Computed values

When In on the Pb site (InPb) in rock-salt PbSe (Fm$\bar{3}$m, No. 225) (1-in-16 replacement) is calculated with PBEsol, the lattice parameter a is 6.092 angstrom, the avg. dopant–NN distance (6 neighbors) is 2.983 angstrom and the relative change in mean atomic volume is -0.799 %. We ran r2SCAN on O substituting for N (site 2 of 3) in Hf3CN2 (P2/m) (1 in 8) and found that its lattice parameter a is 5.578 angstrom, its b-axis lattice constant is 3.226 angstrom, its lattice constant c is 7.877 angstrom, its avg. dopant–NN distance (6 neighbors) is 2.337 angstrom and its relative change in mean atomic volume is 0.076 %. We ran PBE on ZnCdS$_{2}$ (P3m1, No. 156) and found that its lattice parameter a is 4.011 angstrom and its lattice constant c is 6.635 angstrom. When B1 PbTe is calculated with r2SCAN, the lattice parameter a is 6.535 angstrom. Measurements on it find a = 6.462 Å (rocksalt, 300 K). When GeCu$_{2}$O$_{4}$ (I$\bar{4}$2m, No. 121) is calculated with PBE, the lattice parameter a is 5.292 angstrom, the lattice constant c is 6.191 angstrom, the mass density is 5.052 g/cc, the mean nearest-neighbour (NN) spacing is 1.853 angstrom and the shortest nearest-neighbor distance is 1.802 angstrom. When Co$_{2}$LaGe$_{2}$ (I4/mmm, No. 139) is calculated with r2SCAN, the lattice parameter a is 4.026 angstrom, the lattice constant c is 10.49 angstrom, the mass density is 7.854 g/cc, the mean nearest-neighbour (NN) spacing is 2.506 angstrom and the shortest nearest-neighbor distance is 2.336 angstrom. When Co2LaGe2 (I4/mmm) is measured, a = 4.11, c = 10.26 Å (powder X-ray diffraction). When N on the C site (NC) (6-fold site) in Sc$_{4}$C$_{3}$ (R$\bar{3}$m, No. 166) (with 16.7% nitrogen) is calculated with LDA, the lattice parameter a is 3.667 angstrom, the lattice constant c is 27.01 angstrom, the avg. dopant–NN distance (6 neighbors) is 2.349 angstrom and the relative change in mean atomic volume is -1.697 %. We ran PBE on W substituting for Ta in VTaC2 (R-3m) (1 in 7) and found that its lattice parameter a is 3.074 angstrom, its lattice constant c is 14.85 angstrom, its avg. dopant–NN distance (6 neighbors) is 2.191 angstrom and its relative change in mean atomic volume is -0.499 %. We ran PBEsol on a film with its surfaces parallel to the (110) planes of AgCl (roughly 10 angstroms thick) and found that its lattice parameter a is 3.853 angstrom, its b-axis lattice constant is 5.449 angstrom, its mean nearest-neighbour (NN) spacing is 2.656 angstrom and its thickness t measured between outermost atomic centres is 7.740 angstrom. When SnGe$_{2}$Te$_{3}$ (Cm, No. 8) is calculated with PBEsol, the lattice parameter a is 14.14 angstrom, the b-axis lattice constant is 4.247 angstrom, the lattice constant c is 6.082 angstrom, the mass density is 6.468 g/cc, the mean nearest-neighbour (NN) spacing is 2.871 angstrom and the angle between the a and c axes of the conventional cell is 114.6 °. We ran LDA on Ge (Ia$\bar{3}$, No. 206) and found that its lattice parameter a is 6.883 angstrom, its mass density is 5.918 g/cc, its mean nearest-neighbour (NN) spacing is 2.433 angstrom and its minimum interatomic distance excluding H atoms is 2.433 angstrom. Measurements on it find a = 6.932 Å and a density of 5846 kg/m³ (δ, cubic, metastable, decompressed from high pressure). When YCu2Er (Fm-3m) is calculated with PBEsol, the lattice parameter a is 6.824 angstrom, the mass density is 8.011 g/cc, the mean nearest-neighbour (NN) spacing is 2.955 angstrom and the shortest nearest-neighbor distance is 2.955 angstrom.